Calculated properties

compound; space group; system; functional; remark; calculated direct gap Eg,dir [eV]; measured
orthorhombic GeTiO4; Cmmm; -; GW (G0W0 from PBEsol); -; 2.809; -
tetragonal RuIn3; P4_2/mnm; -; GGA-PBEsol; -; 0.592; -
Pb2In2O5; Ima2; -; HSE06@PBE; -; 2.365; -
monoclinic Ge3C5; Cm; -; rev-vdW-DF2; -; 0.168; -
wurtzite zinc monoselenide; P6_3mc; +2% biaxial strain in the (0001) plane, other dimensions held; HSE06@PBE; -; 2.000; unstrained ZnSe (wurtzite, P63mc): band gap = 2.8 eV (300 K, direct)
monoclinic ordered Ga0.75In0.25N; Cm; -; revPBE+D3(BJ); -; 0.914; Ga0.75In0.25N (alloy, wurtzite, P63mc): band gap = 2.71 eV (film, spectroscopic ellipsometry)
Sb2Se2Te; -; freestanding sheet; revPBE; -; 1.028; -
trigonal ordered GaP0.5As0.5; P3m1; -; GW (G0W0 from PBE); -; 1.562; GaP0.5As0.5 (alloy, F-43m): smallest direct gap = 2.04 eV (polycrystal, 1e+17 carriers per cm³, 300 K, electroreflectance)
TiO2; P42/nmc; -; GW (G0W0 from LDA); -; 3.958; TiO2 (anatase, I41/amd): smallest direct gap = 3.5 eV
zinc blende aluminium nitride; -; +1.5% biaxial strain in the (111) plane; GW (G0W0 from PBEsol); -; 5.388; AlN (F-43m): smallest direct gap = 5.93 eV (film, spectroscopic ellipsometry)
trigonal SrCdZnAs2; P3m1; +3% biaxial strain in the (0001) plane, other dimensions held; GGA-PBEsol; doubtful: the gap is so narrow that the bands may be crossed or inverted; 0.028; -
Al4As3Sb; P3m1; -; HSE06@PBE; -; 1.250; -
BiSbSe2Te; -; sheet; HSE06 hybrid DFT; -; 1.591; -
tetragonal ordered CdSe0.2Te0.8; I-4; +4.5% uniaxial strain along [110]; HSE06@PBE; -; 1.287; unstrained CdSe0.2Te0.8 (alloy, F-43m): band gap = 1.43 eV (photoluminescence)
rhombohedral InAlAsSb; R3m; -3.6% biaxial strain in the (0001) plane, other dimensions held; WC; doubtful: the gap is so narrow that the bands may be crossed or inverted; 0.082; -
rock salt calcium monosulfide; Fm-3m; -; GW (G0W0 from LDA); -; 5.116; smallest direct gap = 5.34 eV (NaCl structure, 2 K, at X)
orthorhombic In3GaP3As; Pmm2; -1.2% biaxial strain in the (001) plane; GGA-PBEsol; -; 0.381; -
zinc-blende MgSe; F-43m; -; rSCAN; -; 3.286; band gap = 4.05 eV (zinc blende, 300 K)
tetragonal Ba2TiO4 (dibarium titanate); I4/mmm; -; HSE06 hybrid DFT; -; 3.383; -
Ga4Al3PAs6; R3m; at 6 GPa; PBE+D4; -; 1.099; -
beta-silver bismuth diselenide; -; +1.6% biaxial strain in the (10-10) plane; GGA-PBE; doubtful: the gap is so narrow that the bands may be crossed or inverted; 0.850; -
alpha-quartz SiO2; P3121; +3% biaxial strain in the (11-20) plane; HSE03; -; 7.160; unstrained SiO2 (P42/mnm): optical gap = 8.75 eV (single crystal, 290 K, optical absorption threshold)
monoclinic InGa3Al2P6; Pm; +1.5% uniaxial strain along [010], other dimensions held; HSE06@PBE; -; 2.243; -
trigonal ordered Hf0.8Zr0.2Se2; P-3m1; -0.8% biaxial strain in the (0001) plane; rev-vdW-DF2; -; 1.042; -